We ran r²SCAN+rVV10 on C1 Co1 Y1 (P4_2/mmc, No. 131) and found that its volume is 15.1 Å³/atom.
We ran SevenNet-l3i5 (machine-learned potential) on Pt3Se2 (R32) and found that its volume is 19.0 Å³/atom.
We ran SevenNet-l3i5 (machine-learned potential) on ordered Hf1.5Zr0.5C (Pm, No. 6) (-2% uniaxial strain parallel to [010]) and found that its volume is 17.0 Å³/atom.
When Cu1 Hf1 Li1 Sc1 Sn4 (Pmm2, No. 25) is calculated with PET-OMat-S (machine-learned potential), the volume is 20.6 Å³/atom.
When S6 Sn1 W1 Zr1 (P3m1, No. 156) is calculated with rev-vdW-DF2, the volume is 20.9 Å³/atom.
We ran DFT (r2SCAN) on Cd3ZnS2Te2 (R3m) and found that its volume is 28.5 Å³/atom.
We ran hybrid DFT (HSE06) on Cd3 Pd18 Ta2 Zn1 (I4mm, No. 107) and found that its volume is 15.5 Å³/atom.
When Al12 Co1 Pt3 (P4/mmm, No. 123) is calculated with PET-MAD-S 1.6 (machine-learned potential), the volume is 14.2 Å³/atom.
When Ag1 F6 Pt1 (R-3, No. 148) (pressure: 8 GPa) is calculated with DFT (r2SCAN), the volume is 11.9 Å³/atom.
When Ga4 Mn2 Sc1 (I4/mmm, No. 139) is calculated with DFT (PBEsol), the volume is 14.4 Å³/atom.
We ran DFT (r2SCAN) on As1 P2 Sb3 Sc6 (C2/m, No. 12) (-1.5% (010) biaxial strain) and found that its volume is 21.8 Å³/atom.
We ran DFT (PBEsol) on Zr5B4 (R-3m) and found that its volume is 15.6 Å³/atom.
We ran DFT (PBEsol) on MgPb2ZnTe4 (I-4) and found that its volume is 37.7 Å³/atom.
We ran DFT (r2SCAN) on Ni1 Sb2 V1 (P6_3/mmc, No. 194) and found that its volume is 18.3 Å³/atom.
When Rh1 Si2 (Fm-3m, No. 225) is calculated with PET-MAD-S 1.6 (machine-learned potential), the volume is 15.1 Å³/atom.
When Co4 Ga5 Rh1 (P4/mmm, No. 123) (-0.5% uniaxial strain parallel to [001]) is calculated with DFT (r2SCAN) (remark: doubtful), the volume is 12.0 Å³/atom.
We ran DFT (PBEsol) on ordered Cs0.4Na0.6Br (C2/m, No. 12) and found that its volume is 34.1 Å³/atom.
When BeCN2 (I-42d) (+1.5% biaxial strain in the (001) plane) is calculated with hybrid DFT (HSE06), the volume is 9.7 Å³/atom.
We ran DFT (PBEsol) on C2 Co1 Hf1 (P4/nmm, No. 129) and found that its volume is 9.7 Å³/atom.
We ran rVV10 on C4H10NO5Re (Pca2_1, No. 29) and found that its volume is 9.3 Å³/atom. Measurements on it find a volume of 9.40 Å³/atom (100 K, diffraction).
We ran MACE-MPA-0 (machine-learned potential) on Bi1 Na2 O6 Ta1 (R3, No. 146) and found that its volume is 13.0 Å³/atom.
We ran vdW-DF3-opt2 on Al1 In1 Na2 S4 (I-4, No. 82) and found that its volume is 24.3 Å³/atom.
We ran HSE06+D3(BJ) on ordered Ga0.875Al0.125S (P3m1, No. 156) and found that its volume is 20.8 Å³/atom.
When C6 Cl2 N2 S4 (P2_1/c, No. 14) (-1.2% (001) biaxial strain) is calculated with rVV10, the volume is 16.2 Å³/atom. Experimentally, unstrained C6 Cl2 N2 S4 (P21/c) has a volume of 16.90 Å³/atom (293 K, diffraction).